Simulation summary

compound; symmetry; system; lab value; theory; mean atomic volume [A^3/atom]
TaTe₂I₂; P1̄, #2; -; -; r²SCAN+rVV10; 33.3
LiY2Ru; P4/mmm; -; -; r²SCAN+rVV10; 23.5
GdNiAl₄; Cmcm, #63; -; -; r²SCAN; 17.2
Lu₂Ni₂O₇; Fd3̄m, #227; -; -; r²SCAN; 10.3
NiAs-type MnAs; -; -; MnAs (Pnma): volume = 16.73 Å³/atom (diffraction); GGA-PBE; 15.9
GdOBr; P4/nmm, #129; -; -; r²SCAN+rVV10; 20.3
ScNiGa₄H; Cmcm, #63; spin-paired calculation; -; r²SCAN; 14.2
ThPt₃Hg; I4/mmm, #139; spin-paired calculation; -; r²SCAN+rVV10; 19.5